First-principles data

PBE gives ordered Si0.5Ge0.5 (P-3m1, No. 164) a minimum optical phonon frequency ω_min at the Γ point (imaginary modes negative) of 72.73 cm-1.
PBEsol predicts that ilmenite-type MnSnO3 (R-3) (+1.5% biaxial strain in the (0001) plane) has a net spin moment of 0.00 μB/atom.
LDA gives MgAl2ZrO6 (P4/mmm, No. 123) an electron effective mass m* of 0.66 m₀.
SevenNet-0+D3(BJ) (machine-learned potential) gives InGaY2N4 (P-42m) (+0.75% biaxial strain in the (100) plane) a volume of 16.0 A^3/atom.
LAK predicts that InSi2SbO8 (I-4m2, No. 119) has a computed band gap of 2.10 eV.
PBE+D3 gives BiSbSe3 (R3m, No. 160) a G_H of 22.45 GPa, an E_Hill of 55.07 GPa, a c11 of 87.11 GPa, a c12 of 22.80 GPa, a c13 of 19.70 GPa and a c33 of 34.57 GPa.
SevenNet-0 (machine-learned potential) predicts that BaCaTiSnO6 (I-4, No. 82) has an E_form of -2.66 eV atom⁻¹.
LDA predicts that rock-salt PbSe (Fm-3m, No. 225) (uniaxial strain ∥ [110]: +1.6%, transverse dimensions constant) (remark: without LO-TO splitting) has a highest-frequency Γ mode without LO–TO splitting of 31 cm-1. Experiment gives unstrained PbSe (NaCl type, Fm-3m) a zone-centre TO phonon of 44 cm⁻¹ (77 K).
PBE gives GaInO3 (R-3c) a computed band gap of 1.19 eV. When GaInO3 (β-Ga2O3 type, C2/m) is measured, the band gap is 3.3 eV (approximate).
PET-OMAD-S (machine-learned potential) predicts that SnWTe4 (P2/m) has a compression modulus of 39 GPa.
GFN1-xTB (tight binding) predicts that TaSi4C5 (P3m1) has a density of electronic states g(E) within roughly 0.2 eV on either side of the Fermi level of 0.363 states/eV per atom, a G_H of 87.43 GPa, an E_Hill of 226.4 GPa, a c11 of 328.3 GPa, a c12 of 123.3 GPa and a c13 of 93.68 GPa.
PBE+U gives alpha-BiFeO3 (+2.4% (0001) biaxial strain) a computed E_g^dir of 1.998 eV.
r2SCAN predicts that Al3O4 (Imma, No. 74) (external pressure of 1.5 GPa) has a density of electronic states g(E) within roughly 0.4 eV on either side of the Fermi level of 0.172 states/eV per atom.
SevenNet-l3i5 (machine-learned potential) gives Pb2AlTaO6 (P4/mmm, No. 123) a c44 of 96.18 GPa, a Poisson's ratio (Voigt–Reuss–Hill average) of 0.265, a longitudinal sound velocity v_l (polycrystalline) of 5.607 km/s, a transverse elastic wave velocity in the polycrystal of 3.169 km/s and a θ_D from elastic constants of 451.0 K.
HSE06@PBE gives AlGaO3 (R32, No. 155) a computed E_g^dir of 5.573 eV. As measured, AlGaO3 (alloy, R-3c) has a band gap of 6.45 eV (film, XPS energy-loss onset).
rev-vdW-DF2 predicts that CdGe2I6 (P-3m1) (+2.25% shear strain between [11-20] and [1-100]) has an average distance from each atom to its closest neighbor of 3.007 Å, a minimum distance from Cd to its nearest neighbors of 2.993 Å and a longest center-to-vertex distance in the Cd coordination polyhedron of 3.023 Å.